DFT results

With rev-vdW-DF2, we obtain for orthorhombic GeS in Pnma (+2.4% (100) biaxial strain) a lowest zone-center optical phonon frequency (negative if imaginary) of 46.93 cm^-1.
With DFT (LDA), we obtain for Ir1 O4 W1 in Cmmm (under 5 GPa) an average volume per atom of 11 Å^3/atom.
Calculations on Eu1 Na1 Zn2 in P4/mmm (under 2 GPa) with DFT-PBE yield a total magnetic moment per atom of 0.0 μB per atom.
Calculations on ordered As₂S₁.₅Te₁.₅ in Immm with DFT (LDA) yield a DOS within ~0.2 eV of EF of 0.500 states/eV per atom.
With B3LYP, we obtain for Ge1 Pb1 S1 Se1 in R3m a calculated minimum direct band gap of 1.000 eV.
Calculations on α-Si₃N₄ in P31c (+1% (0001) biaxial strain) with HSE06@PBE yield a calculated minimum direct band gap of 5.988 eV. Experimentally, unstrained Si3N4 (P31c) has an optical gap of 5.6 eV (powder, diffuse reflectance edge).
With DFT-PBE, we obtain for ordered InP₀.₅Sb₀.₅ in P3m1 (+1.5% strain along the [0001] axis, no transverse cell relaxation) a mean nearest-neighbour (NN) spacing of 2.677 Å, a shortest Sb–neighbor distance in the first coordination shell of 2.807 Å and a longest Sb bond length in the first coordination shell of 2.902 Å.
With DFT-PBE, we obtain for Cr1 Mg1 Zn4 in P6₃mc a lattice parameter a of 5.121 Å and a c lattice constant of 8.240 Å.
Calculations on ordered Ge₀.₂Si₀.₈C in I4̄m2 with PET-OMat-S (machine-learned potential) yield a VRH shear modulus G of 172.8 GPa, an E_Hill of 401.6 GPa, an elastic constant C11 of 461.3 GPa, an elastic constant C12 of 18.55 GPa, an elastic constant C13 of 116.1 GPa and an elastic constant C33 of 359.4 GPa.
Calculations on Se in R-3m (at 1 GPa) with DFT (LDA) yield a calculated band gap Eg of 0.0 eV. When Se (P3121) at ambient pressure is measured, the band gap is 1.8 eV (0 K).
Calculations on Mo1 W2 in Cmme (+3.6% (001) biaxial strain) with EAM (force field) yield an average volume per atom of 16 Å^3/atom.
With DFT (r2SCAN), we obtain for Co2PtSi6 in I4/mmm a DOS within ~0.2 eV of EF of 0.263 states/eV per atom.